Computed values

## rock-salt CdTe in Fm-3m, (001) in-plane biaxial strain of +0.5%
SevenNet-l3i5 (machine-learned potential) results
elastic strain energy: 0.347 meV/atom
mean in-plane normal stress in the tension-positive convention: 0.381 GPa

## CdHgSe2 in P-4m2, (001) in-plane biaxial strain of -0.5%
Stillinger-Weber (force field) results
elastic strain energy: 0.342 meV/atom
mean in-plane normal stress in the tension-positive convention: -0.390 GPa

## BaSnF4 in R-3m
SevenNet-l3i5 (machine-learned potential) results
ΔEf: -3.07 eV atom⁻¹

## cubic SrZrO3 in Pm-3m
PBE results
mean electronic dielectric constant ε∞: 4.587
n∞ (orientational average): 2.142
birefringence (ne − no): 0.000

## orthorhombic CrVO4 in Cmcm, [001] axis strained uniaxially by -0.5%
PBE results
V/N: 11.8 A^3/atom
experimental value: unstrained CrVO4 (Cmcm): volume 11.38 Å³/atom (diffraction)

## Sn2Ge3S2Te3 in Cm, -2.4% uniaxial strain along [010]
PBE0@PBE results
theoretical minimum direct band gap: 1.377 eV

## Ba2ZrTiO6 in Amm2, fixed Pb2ZrTiO6 cell
PBE results
wavenumber of the lowest-lying optical phonon at the Brillouin zone centre (negative if imaginary): 81.28 1/cm
mean electronic dielectric constant ε∞: 5.049
n∞ (orientational average): 2.247

## Mo2Co in Fm-3m, P = 8 GPa
PBEsol results
V/N: 14.7 A^3/atom